When the (11-20) surface of InAl3As4 (P3m1) (4.1 Å film) is calculated with DFT-r2SCAN, the surface energy is 0.58 J/m2.
We ran PET-OMat-S (machine-learned potential) on ordered Ga₀.₄Al₀.₆N (C2/m, #12) and found that its lowest optical phonon at the zone centre (negative if imaginary) is 195.5 cm⁻¹.
When the P_Se defect (site 2 of 4) in ordered ZnS₀.₅Se₀.₅ (Pm, #6) (1 in 8) is calculated with PET-OMAD-S (machine-learned potential), the substitution energy is 1.63 eV.
When Sr₂SbNO₃ (Cmcm, #63) is calculated with MACE-MPA-0 (machine-learned potential), the bulk modulus is 102 GPa.
When ordered RbPt₂Se₀.₅S₂.₅ (Cm, #8) is calculated with DFT-PBEsol (remark: doubtful: two programs disagree under PBEsol), the hole mass (harmonic mean over directions) is 2.044 m_e.
When the Zn_Ga (q = 0) defect in Zn₃GaO₄ (I4̄2m, #121) (32-atom cell) is calculated with DFT (LDA), the density of states within about 0.4 eV of the Fermi level is 0.088 states/eV per atom.
When the In_Ag defect in Pt₉AgCu₂ (P4/mmm, #123) (1 in 4) is calculated with SevenNet-0 (machine-learned potential), the substitution energy is -1.83 eV.
When the Va_Au (q = 0) defect in PdAuBi₆ (R3̄, #148) (32-atom cell, from the pure elements) is calculated with WC (remark: doubtful: it includes the strain energy of another functional's geometry), the formation energy is 0.77 eV.
When a (100)-oriented film of RuRh₈ (about 8 Å thick ({110} on the underlying cubic axes), with Co for the outermost Rh) is calculated with DFT-PBEsol (remark: doubtful), the density of states within about 0.2 eV of the Fermi level is 1.393 states/eV per atom.
When a (110)-oriented film of Cs₂TlMnCl₆ (about 8 Å thick (on the ordered crystal's own axes), with Br for the outermost Cl) is calculated with DFT-HSE06 (remark: doubtful), the calculated band gap is 0.59 eV.
We ran LAK on the (1 1 0) face of PbSn₂S₂Se (Cmc2₁, #36) (17.0 Å film) (remark: doubtful: the cells may differ in a second way, such as a distortion that only some of them made, so their differences needn't come from the stated change) and found that its electron affinity is 3.20 eV.
When TiMo₃Te₈ (Cm, #8) is calculated with DFT-r2SCAN, the density of states within about 0.4 eV of the Fermi level is 0.431 states/eV per atom.
When a two-dimensional crystal of TiGeTe₄ (Cmc2₁, #36) (1 layer) is calculated with BEEF-vdW, the electron affinity is 4.34 eV.
When the Pt_Pd defect (next to 3 La and 6 Zn) in La₃Pd₄Zn₄ (C2/m, #12) (1 in 12) is calculated with DFT-PBEsol, the density of states within about 0.4 eV of the Fermi level is 0.546 states/eV per atom.
We ran BLYP on the (1 0 0) face of matlockite-type BaFI (9.2 Å film) and found that its ionization energy is 4.96 eV.
We ran DFT (LDA) on a (112̄0)-oriented film of Pd₂AsTe (about 8 Å thick, with Se for the outermost Te) and found that its work function is 5.22 eV.
We ran DFT-PBEsol on the (1 0 0) face of TiNbO₄ (Pmma, #51) (7.8 Å film) and found that its surface energy is 0.55 J/m2.
When the Hf_Nb defect in Nb₂Ge (I4/mcm, #140) (1 in 16) is calculated with DFT-HSE06, the substitution energy is -0.38 eV.
When the (1 1 0) face of TaNb₂Mn₃ (P4/mmm, #123) (4.3 Å film) is calculated with DFT-r2SCAN, the surface energy is 2.34 J/m2.
When GaB₃N₃P (P3m1, #156) is calculated with WC, the hole mass (harmonic mean over directions) is 0.361 m_e.
We ran r²SCAN+D3(BJ)-ATM on ordered Ge₀.₅Si₀.₅O₂ (Cmmm, #65) and found that its volume is 8.5 Å³/atom.
We ran DFT-r2SCAN on Cu₂Al₃ (Fmmm, #69) and found that its volume is 13.8 Å³/atom.
When the (1 1 1) face of RhIn₂ (Fm3̄m, #225) (14.5 Å film) is calculated with LDA+SOC, the work function is 4.33 eV.
When In substituting for Sn (7-fold site) in Ru3Sn7 (Im-3m) (1 in 28) is calculated with DFT-HSE06 (remark: doubtful), the substitution energy is 0.48 eV.
We ran DFT-PBEsol on the (1 0 0) face of Cs₂CuMnCl₆ (I4/mmm, #139) (7.2 Å film) and found that its surface energy is 0.13 J/m2.
When a sheet of InSeF (C2/m) (1 layer) is calculated with r²SCAN+rVV10, the electron affinity is 4.07 eV.
When ordered In₀.₇₅Ga₀.₂₅P (I2₁2₁2₁, #24) is calculated with DFT-PBEsol, the calculated widest gap near the Fermi level is 0.782 eV and the calculated gap between filled and empty levels is 0.782 eV. As measured, In0.75Ga0.25P (P63mc) has a band gap of 1.6 eV (nanostructure, 10 K, photoluminescence assigned to band-to-band emission).
We ran DFT (LDA) on the Fe_Cr defect in MoCr₄Pt (F4̄3m, #216) (1 in 16) (remark: doubtful: it includes the strain energy of another functional's geometry) and found that its substitution energy is -0.31 eV.
We ran HSEsol on PdPtCuAl (Fmmm) and found that its calculated band gap is 0.00 eV.
When WMoS3Se (Pmn21) is calculated with PET-OMat-S+D3(BJ) (machine-learned potential), the volume is 18.2 Å³/atom.
We ran DFT-PBEsol on Cd substituting for Pd in MgPd3Au3 (P63/m) (1 in 12) and found that its substitution energy is -0.13 eV.
When the (1 1 0) face of Ti₅In₄ (I4/mmm, #139) (14.3 Å film) is calculated with DFT-PBEsol, the surface energy is 1.75 J/m2.